Simulation summary

Q: What does optB88-vdW give for MgLaAl2 (space group P4/mmm)?
A: The lowest optical phonon at the zone centre (negative if imaginary) is 92.03 cm⁻¹.

Task: estimate the PET-OMAD-S (machine-learned potential) result for Hf3CN2 (space group I4/mmm).
Answer: shear modulus (Hill average) 167.4 GPa, Young's modulus (Hill average) 411.0 GPa, elastic constant C11 466.7 GPa, elastic constant C12 193.0 GPa, elastic constant C13 101.1 GPa and elastic constant C33 541.0 GPa

Q: What does LDA give for S2Ta (space group R-3m, #166) (-2.4% axial strain in the [1-100] direction)?
A: The volume is 18 Å³/atom.
As measured, unstrained S2Ta (Fmm2) has a volume of 35.06 Å³/atom (diffraction).

Task: estimate the MACE-MPA-0 (machine-learned potential) result for Co4Al3Sn (space group P4/mmm).
Answer: bulk modulus 179 GPa